compound & symmetry & system & method & remark & result & lab value \\
\hline
Mn2FeAl3 & P4/mmm & biaxial ε∥ = -1%, (001) plane & PET-OMat-S (machine-learned potential) & - & volume 12.6 Å³/atom & - \\
ZrTiVN3 & P3m1 & -1.5% biaxial strain in the (11-20) plane & r²SCAN & - & density of states within about 0.2 eV of the Fermi level 0.504 states/eV per atom; energy relative to the unstrained cell 8.210 meV/atom; mean in-plane stress, positive in tension -8.555 GPa & - \\
Ge4STe3 & R3m & -0.5% biaxial strain in the (0001) plane & GGA-PBEsol & - & energy relative to the unstrained cell 0.340 meV/atom; mean in-plane stress, positive in tension -0.373 GPa & - \\
Heusler Co2MnGa & Fm-3m & - & rVV10 & - & volume 11.8 Å³/atom & - \\
Ca4RhGa3 & Pmm2 & - & GGA-PBEsol & - & volume 24.6 Å³/atom & - \\
3R-niobium disulphide & - & - & r2SCAN+D3(BJ) & - & density of states within about 0.2 eV of the Fermi level 0.920 states/eV per atom; mean Fermi velocity 2.197 10⁵ m/s & - \\
Ta4NbW5 & P4/mmm & - & r²SCAN & - & lattice constant a 3.226 Å; lattice constant c 16.13 Å; density 17.18 g/cm³; mean distance to the nearest neighbour 2.793 Å & - \\
Ti2Mo2AgCu5 & P4mm & - & WC & - & density of states within about 0.2 eV of the Fermi level 0.544 states/eV per atom; spin polarisation near the Fermi level -1.40 %; largest spin moment on one atom 0.221 μB & - \\
YAgGa & C2/m & - & BEEF-vdW & - & density of states within about 0.2 eV of the Fermi level 0.575 states/eV per atom & - \\
Cu2SiSe3 & Cm & atomic ordering with Cm symmetry & GGA-PBEsol & - & reflectance at 589 nm 33.99 %; refractive index at 589 nm 3.351; extinction coefficient at 589 nm 1.172; refractive index at 193 nm 1.896; extinction coefficient at 193 nm 2.108 & - \\
SbO2IF8 & P21/c & at a pressure of 2 GPa & rVV10 & - & volume 12.9 Å³/atom & SbO2IF8 (P21/c) at ambient pressure: volume = 14.60 Å³/atom (diffraction) \\
C5H5NS3 & P-1 & - & r2SCAN+D3(BJ) & - & volume 12.3 Å³/atom & - \\
B2 TiAu & Pm-3m & - & r²SCAN & doubtful & density of states within about 0.2 eV of the Fermi level 0.794 states/eV per atom & - \\
ZnTe & R3m & - & r²SCAN & - & shear modulus (Hill average) 24.94 GPa; Young's modulus (Hill average) 64.08 GPa; elastic constant C11 85.63 GPa; elastic constant C12 35.68 GPa; elastic constant C13 26.05 GPa & ZnTe (F-43m): shear modulus = 23 GPa (polycrystal, 298 K), Young's modulus = 60 GPa (polycrystal, 298 K) \\
barium digermanide & P6/mmm & - & r²SCAN & - & volume 28.4 Å³/atom & BaGe2 (I41/amd): volume = 27.93 Å³/atom (diffraction) \\
Co3RuNi4Si4 & Pm & - & GGA-PBEsol & - & volume 10.8 Å³/atom & - \\